[HSE06+BSE] two-layer pseudowollastonite (CaSiO3) (space group C2/c): RI at 589 nm (incl. excitons) = 1.717 [measured: refractive index = 1.611 (pseudowollastonite, at 589 nm)]
[GGA-PBEsol] Ba2Zn3S5 (space group Cmmm): lowest zone-center optical phonon frequency (negative if imaginary) = -87.75 1/cm
[PET-OMat-S (machine-learned potential)] TiTaN (space group P4/mmm, No. 123): ΔH_f = -1.11 eV per atom
[GGA-PBEsol] seifertite (silicon(IV) oxide): relative permittivity ε_r (electronic contribution, averaged over directions) = 3.553, polarization-averaged long-wavelength refractive index = 1.885 [measured: SiO2 (amorphous): electronic permittivity = 2.15 (high-frequency dielectric constant); SiO2 (quartz, P3121): refractive index = 1.553 (at 589.3 nm, 293 K)]
[GGA-PBEsol] Y2Co2CSi2 (space group C2/m, No. 12), 1.5 GPa (remark: without LO-TO splitting): highest optical phonon frequency at Γ = 887 1/cm
[r²SCAN] La5YAu4Cd2 (space group I4mm, No. 107): lowest zone-center optical phonon frequency (negative if imaginary) = 17.94 1/cm
[HISS+SOC] MgSbO3 (space group R-3, No. 148): calculated energy band gap = 3.46 eV
[optPBE-vdW] BeCdSeTe (space group Pmm2, No. 25), (100) in-plane biaxial strain of +1.5% (remark: without LO-TO splitting): highest optical phonon frequency at Γ = 436 1/cm
[LDA] ZnNbPt2 (space group P4/mmm, No. 123), fixed MgNbPt2 cell (remark: without LO-TO splitting): highest optical phonon frequency at Γ = 220 1/cm
[PET-OMAD-S (machine-learned potential)] Cu4SnTe4 (space group I-42m, No. 121): elastic stiffness c44 = 13.50 GPa, VRH Poisson's ratio = 0.390, longitudinal sound speed in the polycrystalline material = 3.199 km/s, transverse elastic wave velocity in the polycrystal = 1.358 km/s, elastic-constant Debye temperature T_D = 158.3 K
[PET-OMAD-S (machine-learned potential)] Mg2ZnN2 (space group I4/mmm): average lattice thermal conductivity at 300 K = 13.35 W/(m K), phonon thermal conductivity κ_ph in the plane normal to c at 300 K = 13.04 W/(m K), lattice thermal conductivity κ_L along c at 300 K = 13.98 W/(m K), isotopically pure lattice thermal conductivity κ_pure at 300 K, averaged over x, y and z = 14.12 W/(m K)
[GGA-PBEsol] HfNiSi4 (space group R-3m, No. 166) (remark: doubtful): ħω_p,ab = 3.137 eV, ρ_0λ within the basal plane = 23.46 10⁻¹⁶ Ω m², ρλ product along [001] = 15.27 10⁻¹⁶ Ω m²
[GGA-PBEsol] Ti4BN3 (space group Pm-3m, No. 221): VRH Poisson's ratio = 0.218, longitudinal sound speed in the polycrystalline material = 9.939 km/s, transverse elastic wave velocity in the polycrystal = 5.967 km/s, elastic-constant Debye temperature T_D = 922.5 K
[WC] GaAl4N5 (space group Imm2) (remark: doubtful): hole effective mass (harmonic mean over directions) = 0.884 m0
[r2SCAN+SOC] CdZnSi2Sb2P2 (space group C2, No. 5): volume per atom = 24.2 Å³ per atom
[r²SCAN] NbCu2Al3 (space group P4/mmm, No. 123): ρλ product along [001] = 15.37 10⁻¹⁶ Ω m²
[WC] BaPb4SnS6 (space group C2/m): ΔH_f = -0.91 eV per atom
[LDA+U] MnZnTe2 (space group P-4m2): highest Γ-point phonon frequency of the simulation cell = 224.8 1/cm, maximum site-projected spin moment = 4.455 μ_B
[PBEsol+DMFT] Ag2PtPd (space group P4/mmm, No. 123): calculated energy band gap = 0.00 eV
[rVV10] HfZrSe2Te2 (space group Cm, No. 8), +3% (100) biaxial strain, out-of-plane dimension fixed (remark: without LO-TO splitting): highest optical phonon frequency at Γ = 200 1/cm
[r²SCAN] K2HgBr3Cl (space group Cm, No. 8): highest Γ-point phonon frequency of the simulation cell = 246.9 1/cm
[HSEsol] Sn2PbSi (space group P-6m2), -3% uniaxial strain along [0001]: calculated energy band gap = 0.00 eV
[HSE06+D3] Cu2TeI6 (space group R-3, No. 148): calculated energy band gap = 2.11 eV
[HISS] B2AsN (space group P-4m2, No. 115), (001) in-plane biaxial strain of +1%: volume per atom = 9.4 Å³ per atom
[r²SCAN] Co2CuIn (space group P4/mmm): net magnetization = 0.85 μB per atom
[HSE] YZr2N3 (space group P-3m1, No. 164) (remark: without LO-TO splitting): highest optical phonon frequency at Γ = 501 1/cm
[optB86b-vdW] Cd2Ge2AsP2Sb (space group C2, No. 5) (remark: doubtful: the gap is so narrow that the bands may be crossed or inverted): calculated lowest direct band-gap energy E_dir = 0.029 eV
[RS-DDH] Be3N2 (space group P63/mmc), +2.4% biaxial strain in the (0001) plane, other dimensions held: calculated energy band gap = 5.23 eV [measured: Be3N2 (Ia-3): band gap = 3.8 eV (film, ellipsometry)]
[HSE] Y10PN (space group P2/m, No. 10), (001) in-plane biaxial strain of +1%: volume per atom = 29.8 Å³ per atom
[LDA] In (indium metal) (space group I4/mmm, No. 139): average DOS within approximately ±0.2 eV of the Fermi level = 0.437 states/eV per atom, mean Fermi velocity ⟨v_F⟩ = 14.90 10⁵ m/s, direction-averaged Drude plasma frequency = 10.20 eV, ħω_p,ab = 10.11 eV, intraband plasma energy for polarisation parallel to the c axis = 10.36 eV, product of resistivity and electron mean free path, averaged over directions = 7.583 10⁻¹⁶ Ω m² [measured: plasma energy = 10.9 eV (unrestricted Drude plus two-Lorentz fit)]
[r²SCAN] hcp elemental cadmium (space group P6_3/mmc, No. 194), 1.5 GPa: lowest zone-center optical phonon frequency (negative if imaginary) = 39.40 1/cm, ab-plane electron-phonon resistivity at 300 K = 9.283 μΩ cm, phonon-limited resistivity along the c axis at 300 K = 14.87 μΩ cm, electron-phonon coupling constant λ = 0.639, electron MFP at 300 K = 12.30 nm [measured: Cd (P63/mmc) at ambient pressure: electron–phonon coupling constant = 0.4 (empirical, from tunnelling, Tc and specific heat); Cd (hcp, P63/mmc) at ambient pressure: resistivity = 7.79 μΩ cm (along c, 298 K); Cd (hexagonal, P63/mmc) at ambient pressure: resistivity = 6.8 μΩ cm (single crystal, in the basal plane, 293 K)]
[r²SCAN] ordered In0.25Al0.75P (space group P-4m2, No. 115), 2 GPa (remark: without LO-TO splitting): highest optical phonon frequency at Γ = 472 1/cm